Crystal  Symmetry  Case  expt.  Theory  Remark  Result
rhombohedral ordered InAl0.5Ga0.5O3  R3  -  -  DFT-LDA  doubtful  reciprocal of the direction-averaged inverse hole effective mass 1.803 m0
scheelite zirconium germanate  -  neutral vacant O site, 24 atoms per supercell  -  TPSS  -  calculated widest band gap in the vicinity of the Fermi level 2.727 eV; calculated HOMO-LUMO gap 2.727 eV
(010)-oriented B33 ZrNi surface  Cmcm  slab thickness = 15.0 Å  -  GGA-PBE  -  density of states N(E) averaged over approximately EF ± 0.2 eV 0.907 states/eV per atom
Cd4Se3Te  Pmm2  Al substituting for Cd (next to 4 Se), 25% Al  -  r2SCAN meta-GGA  doubtful: the cells may be in different spin or electronic states, so their differences needn't come from the stated change  calculated widest band gap in the vicinity of the Fermi level 0.672 eV
(10-10)-oriented 211 MAX phase vanadium aluminum carbide surface  -  slab thickness = 5.0 Å  -  PET-OMat-S (machine-learned potential)  -  γ_surf 2.78 J/m^2
tetragonal perovskite BTO  -  neutral vacant Ba site, relative to the pure elements, supercell of 40 atoms  -  PW91  doubtful: it includes the strain energy of another functional's geometry  defect formation enthalpy ΔHf 8.94 eV
MoGeSi  I4mm  -  -  optB88-vdW  -  density of states N(E) averaged over approximately EF ± 0.2 eV 0.147 states/eV per atom
trigonal ordered CdSe0.5Te0.5  P3m1  -  -  HSE06@PBE  -  calculated VBM–CBM gap 0.94 eV
trigonal HfTaCr4N6  P3m1  Ru dopant on a Cr site (site 2 of 4), Ru doping level: 25%  -  r2SCAN meta-GGA  not the ground state  density of states N(E) averaged over approximately EF ± 0.4 eV 0.336 states/eV per atom; spin polarisation in the vicinity of the Fermi level 30.80 %; cell spin magnetic moment 7.541 μ_B; largest on-site spin moment 2.720 μ_B
(010)-oriented orthorhombic ordered NiGe0.5Si0.5 surface  Pmn21  slab thickness = 16.0 Å  -  GGA-PBE  -  γ_surf 1.63 J/m^2
tetragonal ordered Ba0.5Sr0.5ZrO3  P4/mmm  -  -  rigid-ion Morse (force field)  -  volume per atom 14.6 Å3/atom
Ga5Al3N3As5  P3m1  -  -  PBE+D2  -  calculated VBM–CBM gap 0.00 eV
monoclinic ordered Sn0.5Ge0.5O2  P21/c  -  -  rigid-ion Morse (force field)  -  volume per atom 10.0 Å3/atom
ferroelectric LiTaO3  R3c  (11-20) surface, 5.2 Å film  -  r2SCAN+D3(BJ)-ATM  -  γ_surf 1.35 J/m^2
Na4OBr2  I4/mmm  (001) surface, 21.8 Å film  -  DFT-LDA  -  average nearest-neighbor distance 2.414 Å; film thickness (nucleus to nucleus) 19.00 Å; shortest interatomic distance 2.197 Å
orthorhombic CrGaS2Br2  Pmm2  sheet, thickness of 2 layers  -  GGA-PBE  doubtful  ionization energy 6.12 eV
(001)-oriented epsilon-cobalt monosilicide surface  -  slab thickness = 6.6 Å  -  GGA-PBE  -  average nearest-neighbor distance 2.306 Å; film thickness (nucleus to nucleus) 5.116 Å; shortest interatomic distance 2.288 Å
monoclinic Sn4Hf3GeN8  Pm  -  -  DFT-LDA  -  CBM effective mass 0.46 m0
(001)-oriented clinoenstatite-type magnesium metagermanate surface  -  slab thickness = 10.3 Å  -  HSE06@PBE  -  EA 4.22 eV
hexagonal tungsten disulfide  P63/mmc  sheet, thickness of 5 layers  WS2 (P63/mmc): band gap 2.38 eV (nanostructure, 1 layer, 300 K, scanning tunnelling spectroscopy)  HSE06@PBE  -  calculated VBM–CBM gap 1.46 eV
monoclinic LaPt3Si  Pm  neutral vacant Si site, 30 atoms per supercell  -  r2SCAN meta-GGA  -  density of states N(E) averaged over approximately EF ± 0.4 eV 0.376 states/eV per atom
rhombohedral ordered W0.5Mo0.5S2  R3m  P dopant on a S site (site 3 of 4), +1% biaxial strain in the (0001) plane, 1/16 doping  -  PET-MAD-S 1.6+D3(BJ) (machine-learned potential)  -  substitution energy 1.57 eV
rhombohedral LaY2ScO6  R3  neutral Y-on-La antisite, relative to the pure elements, supercell of 40 atoms  -  GGA-PBE  -  defect formation enthalpy ΔHf -0.18 eV
(110)-oriented CsCl-type potassium iodide surface  -  slab thickness = 12.3 Å  bulk KI (rocksalt, Fm-3m): band gap 6.2 eV  PBE+D4  -  calculated VBM–CBM gap 3.04 eV